Computed values

Ti3CN2 (P-3m1), neutral Ti vacancy (site 1 of 3), 48-atom cell, from the pure elements by SevenNet-0 (machine-learned potential) -> formation energy 4.21 eV
AgSnSe2 (R-3m), Ga substituting for Sn, 1 in 7 by GGA-PBEsol -> substitution energy 0.15 eV
CN2NbTa2 (Amm2, No. 38) by MACE-MPA-0 (machine-learned potential) -> lowest q = 0 optical phonon frequency ν_opt (minus sign if imaginary) 111.2 1/cm
BaCl2F2Mg (Cm, No. 8), oxygen incorporated on the chlorine sublattice (site 2 of 4), 1-in-8 replacement by GGA-PBE -> total magnetic moment per cell 1 μ_B, largest local magnetic moment (spin contribution) 0.615 μ_B
ordered In0.8Al0.2P0.2As0.8 (Cm, No. 8) by WC -> theoretical HOMO-LUMO gap 0.000 eV
BaIn4Si3 (P4/mmm) by DFT-LDA -> near-Fermi-level density of states (DOS, window half-width ≈ 0.4 eV) 0.478 states/eV per atom
ScZnAlO4 (R3m) by GGA-PBE -> mean electronic dielectric constant ε∞ 4.158, directionally averaged long-wavelength refractive index 2.039, birefringence n∥ − n⊥ relative to the optic axis -0.010
S6Sn2Ti (C2/m, No. 12) by PBE+D3(BJ) -> unit cell dimension a 12.95 angstrom, cell length b 3.572 angstrom, lattice constant c 8.551 angstrom, calculated density 4.134 g/cc, nearest-neighbor distance averaged over all atoms 2.501 angstrom, interaxial angle β in the conventional cell 104.1 °
AlAs3Ga2 (P3m1, No. 156), neutral gallium-site vacancy (site 1 of 2), 24-atom simulation cell by BLYP -> theoretical widest gap in the density of states around EF 0.223 eV, theoretical HOMO-LUMO gap 0.000 eV
AlGaInSb3 (Cm, No. 8), (010) face, d_slab = 6.6 Å by GGA-PBEsol (remark: doubtful) -> work function φ 4.72 eV
open-framework Si (Si24) (Cmcm) by SCC-DFTB (tight binding) -> theoretical widest gap in the density of states around EF 1.542 eV, theoretical HOMO-LUMO gap 1.542 eV; vs measured: band gap = 1.29 eV (powder, optical absorption edge)
AlIn2Sb3 (I-4m2, No. 119), lead incorporated on the aluminum sublattice, 1-in-5 replacement by MACE-MPA-0 (machine-learned potential) -> substitution energy 0.58 eV
As2In3P (Imm2, No. 44), germanium incorporated on the indium sublattice (next to 2 As and 2 P), dopant: Ge, 6.67% by DFT-LDA -> theoretical HOMO-LUMO gap 0.000 eV
Al2InN3 (P3m1, No. 156), selenium incorporated on the nitrogen sublattice (site 4 of 6), 1-in-18 replacement by GGA-PBEsol (remark: doubtful) -> total magnetic moment per cell 0.092 μ_B, largest local magnetic moment (spin contribution) 0.004 μ_B
AlGa2P3 (P3m1, No. 156), neutral gallium-site vacancy (site 2 of 2), 24-atom simulation cell by GGA-PBE -> mean radial displacement of the defect's first coordination shell (positive outward) -0.048 angstrom, maximum host-atom displacement 0.052 angstrom
CuPt-ordered GaP0.5As0.5 (R3m, No. 160), (11-20) face, d_slab = 7.8 Å by GGA-PBEsol -> electron affinity 4.14 eV
Na2Zn (I4/mcm), (101) surface, 4.5 Å film by r²SCAN -> near-Fermi-level density of states (DOS, window half-width ≈ 0.2 eV) 0.428 states/eV per atom
Na2AgIn3S6 (C2/m) by GGA-PBEsol -> aggregate compressional wave velocity VP 4.577 km s⁻¹, S-wave velocity of the polycrystalline material 2.504 km s⁻¹, Debye temperature ΘD from the average sound velocity 305.8 K
Be3O4Zn (I-42m, No. 121), aluminum incorporated on the beryllium sublattice (site 1 of 2), +0.5% biaxial strain in the (001) plane, 1/15 doping by GGA-PBEsol -> unit cell dimension a 4.046 angstrom, lattice constant c 8.026 angstrom, average bond length at the dopant site (4 nearest neighbors) 1.778 angstrom, relative change in volume per atom 2.785 %
ferroelectric NNaO2, (110) face, d_slab = 9.1 Å by r²SCAN -> valence band maximum below the vacuum level 6.00 eV
Hf2N4NbZr (Cmmm, No. 65) by r²SCAN -> near-Fermi-level density of states (DOS, window half-width ≈ 0.4 eV) 0.346 states/eV per atom
Sc4AlInN6 (Cmmm) by PET-OMat-S+D3(BJ) (machine-learned potential) -> formation energy -1.54 eV/atom
ordered AlP0.75As0.25 (Cm, No. 8), neutral arsenic-site vacancy, 32-atom cell, chemical potentials of the pure elements by DFT-LDA (remark: doubtful: it includes the strain energy of another functional's geometry) -> formation energy 4.06 eV
Cr2Si6Ti (C222, No. 21), (001) face, d_slab = 12.7 Å by rVV10 (remark: doubtful) -> near-Fermi-level density of states (DOS, window half-width ≈ 0.2 eV) 0.620 states/eV per atom
Se2SnSr (R-3m, No. 166) by PET-MAD-S 1.6 (machine-learned potential) -> formation energy -1.36 eV/atom
MgS (F-43m, No. 216) by WC -> mean atomic volume 22.6 A^3/atom; vs measured: MgS (Fm-3m): volume = 17.61 Å³/atom (diffraction)
I8PbSn3 (P-3m1, No. 164) by PBE+D3(BJ) -> orientationally averaged effective hole mass (harmonic average) 0.685 mₑ, VRH shear modulus G 7.31 GPa, Hill Young's modulus EH 18.70 GPa, C11 28.48 GPa, C12 8.68 GPa, C13 8.85 GPa
Mg3ZnO4 (P-43m) by PET-OMat-S (machine-learned potential) -> bulk modulus 117 GPa
Cd2HgS3 (I-4m2, No. 119), neutral sulfur-on-mercury antisite defect, 30-atom simulation cell, +1% equibiaxial strain parallel to (001) by HSE -> theoretical widest gap in the density of states around EF 1.670 eV, theoretical HOMO-LUMO gap 1.670 eV
Sn2Ge2Te5Se3, sheet by r²SCAN -> formation energy -0.05 eV/atom
B6N5P (R3) by HSE06@PBE -> theoretical widest gap in the density of states around EF 4.875 eV, theoretical HOMO-LUMO gap 4.875 eV
wurtzite BN by r²SCAN -> theoretical E_gap 5.72 eV; vs measured: BN (phase not stated): band gap = 6.4 eV (300 K, indirect)